First-principles data

When 10H-ZnS ([1-100] axis strained uniaxially by -2%) is calculated with DFT-PBEsol, the unit cell dimension a is 3.737 Å, the lattice parameter c is 31.06 Å, the D_calc is 4.248 g/cc, the mean distance to the closest neighbouring atom is 2.308 Å, the shortest S nearest-neighbour distance is 2.307 Å and the maximum first-shell bond length around sulfur is 2.320 Å. Experiment gives unstrained ZnS (hexagonal, P63mc) a density of 4.089 g/cm³ (single crystal, 298 K). Experiment gives unstrained ZnS (wurtzite 10H, P63mc) a = 3.824, c = 31.2 Å.
When TiCuAl (#156) is calculated with DFT-PBE (remark: doubtful: differences from other cells or methods may come from unequal k-meshes, smearings or other settings), the K0 is 105 GPa.
When Mg2SnSe3 (#71) is calculated with MACE-MPA-0+D3(BJ) (machine-learned potential), the V/N is 22.5 Å³/atom.
When CrAs (Pnma) is calculated with DFT (LDA), the largest atomic spin magnetic moment is 1.556 μB. Experimentally, it has an ordered moment of 1.7 μB (MnP type, for Cr, double helical order).
We ran DFT-PBEsol on TiO2 (#227) (remark: doubtful) and found that its lowest q = 0 optical phonon frequency ν_opt (minus sign if imaginary) is 17.88 cm⁻¹.
We ran DFT-PBEsol on Hf4CN3 (I4/mmm) (at 12 GPa) and found that its calculated VBM–CBM gap is 0.00 eV.
When rutile-type SiO2 is calculated with DFT-PBE, the D_calc is 4.128 g/cc, the mean distance to the closest neighbouring atom is 1.774 Å, the unit cell dimension a is 4.238 Å, the lattice parameter c is 2.691 Å and the minimum pair distance r_min around Si sites is 1.774 Å. Experimentally, it has a density of 4.28 g/cm³ (stishovite, 298 K, crystallographic) and a = 4.179, c = 2.665 Å (diffraction).
We ran PET-MAD-S 1.6 (machine-learned potential) on InB5N6 (Cm) (remark: doubtful: it includes the strain energy of another functional's geometry) and found that its E_f is -0.94 eV/atom.
We ran PET-OMat-S (machine-learned potential) on Co2B (I4/mcm) (+3% biaxial strain in the (001) plane, other dimensions held) and found that its E_strain is 27.36 meV/atom and its ⟨σ∥⟩ (tension positive) is 15.70 GPa.
We ran DFT-PBE on Mn4Ni4P7 (#139) and found that its E_f is -0.22 eV/atom.
We ran DFT-PBE on In4AlSb5 (Cm) and found that its calculated VBM–CBM gap is 0.00 eV.
When PtNiGe (#119) (-1.5% isotropic strain within the (001) plane) is calculated with SevenNet-l3i5 (machine-learned potential), the V/N is 15.5 Å³/atom.
We ran PET-MAD-S 1.6 (machine-learned potential) on CdHgZnTe3 (#156) (under biaxial strain of -3.6% in the (0001) plane, other dimensions fixed) (remark: without LO-TO splitting) and found that its highest Γ-point phonon frequency is 197 cm⁻¹.
When Fe2Co3PtNi2 (Pmmm) is calculated with DFT-PBEsol, the net magnetization is 1.49 μB/atom.
We ran DFT (LDA) on rock-salt NaF (Fm-3m) and found that its isotropic shear modulus μ (Hill approximation) is 36.95 GPa, its Hill-averaged Young's modulus is 92.50 GPa, its C11 is 135.8 GPa, its C12 is 25.25 GPa and its C44 is 28.06 GPa. Measurements on it find a shear modulus of 31.3 GPa (298 K, Hill average of single-crystal elastic constants, ultrasonic), a Young's modulus of 77 GPa (cubic, polycrystal, 293 K), a C11 of 97 GPa, a C12 of 24.3 GPa (villiaumite, single crystal, 298 K) and a C44 of 28.1 GPa (rocksalt).
When VTaC2 (#166) (uniaxial ε_[0001] = +2.25%, ε⊥ = 0) is calculated with DFT-PBEsol, the density of electronic states g(E) within roughly 0.2 eV on either side of the Fermi level is 0.410 states/eV per atom, the avg. Fermi velocity vF is 4.876 10⁵ m/s, the E_strain is 8.210 meV/atom and the applied uniaxial stress (σ > 0 for tension) is 12.47 GPa.
When tetragonal perovskite SrRuO3 (#140) (+0.75% isotropic strain within the (001) plane) is calculated with DFT-PBEsol, the density of electronic states g(E) within roughly 0.2 eV on either side of the Fermi level is 0.579 states/eV per atom, the spin polarisation near the Fermi level is -18.73 %, the largest atomic spin magnetic moment is 1.065 μB, the E_strain is 1.184 meV/atom and the ⟨σ∥⟩ (tension positive) is 2.236 GPa. As measured, unstrained SrRuO3 (Pnma) has an ordered moment of 1.4 μB (for Ru, neutron powder diffraction).
We ran DFT-PBE on Sc2Ru3Pd3C2 (#115) and found that its density of electronic states g(E) within roughly 0.2 eV on either side of the Fermi level is 0.551 states/eV per atom.
When a sheet of CuF2 is calculated with DFT-PBEsol, the largest atomic spin magnetic moment is 0.000 μB.
We ran HSE06@PBE on a sheet of ZnO and found that its electron affinity χ is 3.07 eV.
When Hf3W3Ga2 (R32) is calculated with LAK, the density of electronic states g(E) within roughly 0.2 eV on either side of the Fermi level is 0.885 states/eV per atom.
We ran DFT-PBEsol on SmYAu2Bi4 (#99) and found that its calculated VBM–CBM gap is 0.00 eV.
When SiGe5N8 (#6) ([001] axis strained uniaxially by -0.75%) is calculated with DFT-PBEsol, the calculated VBM–CBM gap is 2.50 eV.
We ran DFT-PBEsol on hcp Mg (-0.8% isotropic strain within the (11-20) plane) and found that its V/N is 22.2 Å³/atom. Experimentally, unstrained Mg (P63/mmc) has a volume of 23.79 Å³/atom (diffraction).